Calculated properties

r²SCAN predicts that the tetragonal CsO2(100) surface (11.2-Å-thick slab) has a N(E) within ~0.2 eV of EF of 2.268 states/eV per atom.
GGA-PBEsol predicts that the ordered KCd0.5Zn0.5Bi(11-20) surface (P-6m2) (7.2-Å-thick slab) has a calculated band-gap energy of 0.23 eV.
HSE06@PBE gives the AlGaO3(10-11) surface (R-3) (16.3-Å-thick slab) an ionization potential (IP) of 8.43 eV.
SevenNet-0 (machine-learned potential) predicts that As2O6Pb (P-31m) has an isotropic shear modulus μ (Hill approximation) of 48.53 GPa, a Hill-averaged Young's modulus of 126.0 GPa, an elastic tensor component C11 of 227.8 GPa, an elastic tensor component C12 of 91.39 GPa, an elastic tensor component C13 of 57.42 GPa and an elastic tensor component C33 of 124.7 GPa.
LDA gives a sheet of Fe2PCl (P4mm) (2 layers) a net spin moment of 1.20 μB per atom.
GGA-PBE predicts that the ordered Sn0.4Ge0.6Se0.2Te0.8(010) surface (Cm) (6.3-Å-thick slab) (remark: doubtful: it includes the strain energy of another functional's geometry) has a surface energy γ of 0.28 J m⁻².
HSE06@PBE gives the BiS2Tl(11-20) surface (R-3m) (8.3-Å-thick slab) a calculated Eg (direct) of 2.257 eV. When bulk BiS2Tl (R-3m) is measured, the band gap is 0.4 eV.
GGA-PBE gives the CuPt-ordered Ga0.5Al0.5As(11-20) surface (R3m) (10.1-Å-thick slab) an ionization potential (IP) of 5.12 eV.
PBE+D3 predicts that the neutral lithium vacancy (next to 1 Bi, 10 Li and 3 Sb) in BiLi6Sb (R-3m) (biaxially strained by -0.5% in the (0001) plane ({111} in cubic notation), cell of 32 atoms) (remark: doubtful) has a net μ_spin per cell of 0.000 μ_B and a largest local magnetic moment (spin contribution) of 0.000 μ_B.
LDA gives the (001) surface of SiGe (C2/c) (9.6 Å film, hydrogen-capped) an ionization potential (IP) of 4.48 eV.
RPBE predicts that the S2Se3TeZn6(100) surface (C2) (6.0-Å-thick slab) has an electron affinity (EA) of 3.47 eV.
GGA-PBE gives the (100) surface of Pb4SnSe5 (I4/mmm) (8.6 Å film) an electron affinity (EA) of 3.71 eV.
r²SCAN+D3(BJ) gives neutral sulfur on the tungsten site (site 1 of 2) in MoNbS8W2 (Pmm2) (24 atoms per supercell) a mean outward displacement of first-shell atoms from the defect site of 0.073 Å and a maximum host-atom displacement Δr_max of 0.166 Å.
PBE+D3(BJ) predicts that a neutral native germanium interstitial in Ge3N4 (I-43d) (28-atom simulation cell, N-rich chemical potentials) has a defect formation enthalpy ΔHf of 7.21 eV.
PBEsol0 predicts that tin on the zinc site (site 1 of 2) in ordered Mg0.2Zn0.8O (C2/m) (1/12 substitution) has a calculated max. energy gap near EF of 2.564 eV and a calculated E_LUMO − E_HOMO of 2.564 eV. In experiments on Mg0.2Zn0.8O (wurtzite, P63mc), the band gap is 3.58 eV (film, 300 K, UV-Vis transmittance and reflectance).
vdW-DF-cx gives awaruite (FeNi3) a net spin moment of 1.19 μB per atom. In experiments on FeNi3 (Pm-3m), the saturation moment per atom is 1.2 μB (Cu3Au type, ordered, approximate).